Computed values

Task: estimate the HSE06 result for Mo2SeTe3 (P3m1) (-1% biaxial strain in the (0001) plane).
Answer: calculated smallest valence-to-conduction band gap at the same k-point 1.350 eV

Q: What does PBE give for CaGa4O7 (C2/c) (+1% biaxial strain in the (001) plane)?
A: The calculated smallest valence-to-conduction band gap at the same k-point is 2.466 eV.

Task: estimate the PBEsol result for orthorhombic PbZnSSe (Pmm2, orthorhombic).
Answer: calculated smallest valence-to-conduction band gap at the same k-point 1.356 eV

Q: What does GFN1-xTB (tight binding) give for trigonal SnSi4C5 (P3m1, trigonal) (ε_biax = +0.75% in the (0001) plane)?
A: The calculated smallest valence-to-conduction band gap at the same k-point is 2.683 eV.

Task: estimate the HSE06 result for tetragonal Pb2TiSnO6 (P4/mmm, tetragonal).
Answer: calculated smallest valence-to-conduction band gap at the same k-point 3.080 eV

Q: What does LDA give for VOF3 (P21/c)?
A: The calculated smallest valence-to-conduction band gap at the same k-point is 3.298 eV.

Q: What does PBE give for tetragonal Ba3ZrHf2O9 (P4/mmm, tetragonal) (ε_biax = +0.5% in the (001) plane)?
A: The calculated smallest valence-to-conduction band gap at the same k-point is 3.461 eV.

Q: What does TPSS give for Sc2ZrGeO7 (Cmc21)?
A: The calculated smallest valence-to-conduction band gap at the same k-point is 2.021 eV.

Task: estimate the SCAN result for monoclinic In2Ga3AlP6 (Cm, monoclinic) (uniaxial [010] strain of -1.5%).
Answer: calculated smallest valence-to-conduction band gap at the same k-point 1.579 eV

Q: What does GLLB-SC give for SnSiC2 (P3m1)?
A: The calculated smallest valence-to-conduction band gap at the same k-point is 2.318 eV.

Q: What does HSE06@PBE give for 14H-SiC (P3m1, trigonal) (ε_biax = +1.5% in the (10-10) plane)?
A: The calculated smallest valence-to-conduction band gap at the same k-point is 3.913 eV.
Measurements on unstrained SiC (cubic, F-43m) find a smallest direct gap of 6.0 eV (300 K).

Task: estimate the revPBE+D3(BJ) result for chalcopyrite CuGaSe2 (at 6 GPa).
Answer: calculated smallest valence-to-conduction band gap at the same k-point 0.565 eV
As measured, CuGaSe2 (chalcopyrite, I-42d) at ambient pressure has a band gap of 1.7 eV.

Task: estimate the r2SCAN result for Al3InAs4 (P-43m).
Answer: calculated smallest valence-to-conduction band gap at the same k-point 1.887 eV

Q: What does HSE06@PBE give for monoclinic AlNbO4 (C2/m) (+1.5% biaxial strain in the (100) plane)?
A: The calculated smallest valence-to-conduction band gap at the same k-point is 5.655 eV.

Q: What does LDA give for orthorhombic NaAs (P212121, orthorhombic) (remark: doubtful: the cell may not be fully relaxed)?
A: The calculated smallest valence-to-conduction band gap at the same k-point is 0.585 eV.

Task: estimate the PBE+D4 result for MgCdS2 (R-3m) (-0.8% uniaxial strain along [11-20]).
Answer: calculated smallest valence-to-conduction band gap at the same k-point 1.599 eV

Q: What does GW (G₀W₀@LDA) give for perovskite KMgF3?
A: The calculated smallest valence-to-conduction band gap at the same k-point is 11.99 eV.

Q: What does HSE06 give for rock-salt InN (Fm-3m) (on the lattice of ScN)?
A: The calculated smallest valence-to-conduction band gap at the same k-point is 3.246 eV.
When unstrained InN (P63mc) is measured, the band gap is 0.7 eV (photoluminescence).

Task: estimate the GW (G₀W₀@PBE) result for 1T-HfSe2 (P-3m1, trigonal).
Answer: calculated smallest valence-to-conduction band gap at the same k-point 2.237 eV
In experiments on it, the smallest direct gap is 2.02 eV (1T, reflectivity).

Q: What does HSE06@PBE give for an ultrathin sheet of Al4TeSSe2?
A: The calculated smallest valence-to-conduction band gap at the same k-point is 2.175 eV.

Q: What does GLLB-SC give for trigonal InAlN2 (P3m1, trigonal) (ε_biax = +2% in the (10-10) plane)?
A: The calculated smallest valence-to-conduction band gap at the same k-point is 1.707 eV.
Experiment gives Al0.5In0.5N (alloy, wurtzite, P63mc) an optical gap of 2.56 eV (film, sputtered on sapphire, degenerate n-type 10^20-10^21 cm-3, Burstein-Moss shifted).

Q: What does r2SCAN give for MnSbS2Br (C2/m) (spins alternating (001) planes)?
A: The calculated smallest valence-to-conduction band gap at the same k-point is 1.485 eV.

Q: What does HSE06@PBE give for Al5Ga3N8 (P-4)?
A: The calculated smallest valence-to-conduction band gap at the same k-point is 4.317 eV.

Task: estimate the r2SCAN result for trigonal Cs2TiF6 (P-3m1, trigonal) (ε = +2.4% along [1-100], all other strain components zero).
Answer: calculated smallest valence-to-conduction band gap at the same k-point 5.494 eV